GaInAs₂, (100) slab, t_film ≈ 12 Å, surface ∥ parent {11-20}_hex / r2SCAN / valence band maximum below the vacuum level 5.23 eV
TaAg (P4/nmm), (001) surface, 6.0 Å film / r2SCAN / work function φ 4.77 eV
W2Se3Te (P-3m1), neutral Te-on-W antisite (next to 6 Se), 36-atom cell, from the pure elements / PET-MAD-S 1.6 (machine-learned potential) (remark: doubtful: it includes the strain energy of another functional's geometry) / E_f 4.83 eV
In2PSb (P3m1), (11-20) surface, 6.6 Å film / PBE / EA 4.19 eV
Ti₂NBr (11-20) surface (P-6m2), film 4.6 angstroms in thickness / PBE / density of states N(E) averaged over approximately E_F ± 0.2 eV 0.908 states/eV per atom
Al₂Mo (010) surface (Cmmm), film 6.1 angstroms in thickness / r2SCAN / density of states N(E) averaged over approximately E_F ± 0.2 eV 0.687 states/eV per atom
Mn (001) surface (P4₁32), film 4.4 angstroms in thickness / LDA (remark: doubtful) / work function φ 4.77 eV; vs experiment: Mn (I-43m): work function = 3.83 eV (average of many determinations)
NbTa₅As₂P₄ (Cm) / MACE-MPA-0 (machine-learned potential) / incompressibility 207 GPa
rhombohedral GaF₃ / PBE / heat of formation -2.58 eV atom⁻¹; vs experiment: formation enthalpy = -278 kcal/mol, or -3.01 eV/atom (single crystal, 298 K)
bcc Mo (111) surface, film 6.3 angstroms in thickness / PBE (remark: doubtful: it includes the strain energy of another functional's geometry) / specific surface energy 3.14 J/m²; vs experiment: Mo (Im-3m): mean surface energy = 2.6 J/m²
MgC₂ (001) surface (I4/mmm), film 8.4 angstroms in thickness / PBEsol / specific surface energy 1.08 J/m²
BiSeI (Pnma) / AM05 (remark: doubtful: it relaxed to a cell whose proportions differ from the given one's by over 8%) / electron effective mass m* 0.42 m0
zinc-blende CoN / PET-OMat-S (machine-learned potential) / volume per atom 9.6 A^3/atom
MgSiN₂ (P3m1) / PET-OMAD-S (machine-learned potential) / incompressibility 157 GPa; vs experiment: MgSiN2 (Pna21): bulk modulus = 184 GPa (powder)
AlIn₂AsSb₂ (11-20) surface (P3m1), film 9.0 angstroms in thickness / PBE / EA 3.85 eV
ZnCdSeTe (R3m) / HSE06@PBE / calculated E_g (direct) 1.389 eV
WTaS₃Se (P3m1), neutral point defect V_W, 24-atom cell, μ_i = μ_i(pure element) / MACE-MPA-0 (machine-learned potential) (remark: doubtful: it includes the strain energy of another functional's geometry) / E_f 3.39 eV
alpha-Ga₂O₃ (0001) surface (R-3c), film 4.5 angstroms in thickness / r2SCAN / EA 3.44 eV; vs experiment: Ga2O3 (C2/m): electron affinity = 4 eV (approximate)
Ni₃La₇ (P6₃mc) / PBE / density of states N(E) averaged over approximately E_F ± 0.4 eV 1.181 states/eV per atom
Hg₄TeS₃ (P-43m) / SCAN (remark: doubtful: it includes the strain energy of another functional's geometry) / heat of formation -0.14 eV atom⁻¹
LiBeAs (P4/nmm), (100) surface, 11.3 Å film / r²SCAN+D3(BJ) / EA 2.77 eV
GaAlIn₂Se₄, isolated sheet / PBEsol / ⟨d_NN⟩ 2.546 Å / thickness excluding van der Waals radii 3.440 Å / a-axis length 3.869 Å / lattice constant b 10.50 Å / average distance between Ga and its 4 nearest neighbours 2.532 Å / average distance between Al and its 4 nearest neighbours 2.507 Å
Al₂Ga₃P₂As₃ (Imm2) / PBE (remark: doubtful) / static ε_r 13.2
sulvanite-type Cu3NbS4 (P-43m) / PBE / a-axis length 5.541 Å / density ρ 4.020 g/cm3 / ⟨d_NN⟩ 2.340 Å / average distance between S and its 4 nearest neighbours 2.360 Å; vs experiment: a = 5.5 Å (X-ray diffraction)
BiTlNa₆ (R-3m), neutral point defect V_Na (next to 1 Bi, 10 Na and 3 Tl), 32-atom cell, μ_i = μ_i(pure element) / LDA (remark: doubtful: it includes the strain energy of another functional's geometry) / E_f 0.51 eV
TiSb₂ (I4/mcm), neutral point defect V_Sb, 24-atom cell, Ti-rich growth conditions / LDA (remark: doubtful: it includes the strain energy of another functional's geometry) / E_f 2.01 eV
Cd5ZnSe3Te3 (Cm), neutral Se-on-Te antisite (next to 3 Cd and 1 Zn), 36-atom cell / HSE06@PBE / calculated maximum bandgap in the neighbourhood of the Fermi energy 1.183 eV / calculated ε(lowest unoccupied) − ε(highest occupied) 1.183 eV
Ga₄Mn (R-3m), point defect Mo_Mn, 1/6 substitution / PBE / density of states N(E) averaged over approximately E_F ± 0.4 eV 0.326 states/eV per atom / spin polarization near E_F 5.56 % / total spin magnetic moment of the cell 0.853 μ_B / max. atomic spin moment m_s 1.167 μ_B
WRe₃S₄Se₄ (P-6m2) / PBE+D3(BJ) / heat of formation -0.37 eV atom⁻¹
SrS, (001) film, about 9 Å thick / optB88-vdW / valence band maximum below the vacuum level 4.21 eV
1T-VTe2 (P-3m1), sheet, 1 layer / PBE+D3(BJ) / net magnetic moment μ 0.25 μB per atom
AlInN₂ (P3m1), neutral point defect Inᵢ, periodic cell with 36 atoms / PBE (remark: doubtful) / calculated maximum bandgap in the neighbourhood of the Fermi energy 0.381 eV; vs experiment: Al0.5In0.5N (alloy, wurtzite, P63mc): optical gap = 2.56 eV (film, sputtered on sapphire, degenerate n-type 10^20-10^21 cm-3, Burstein-Moss shifted)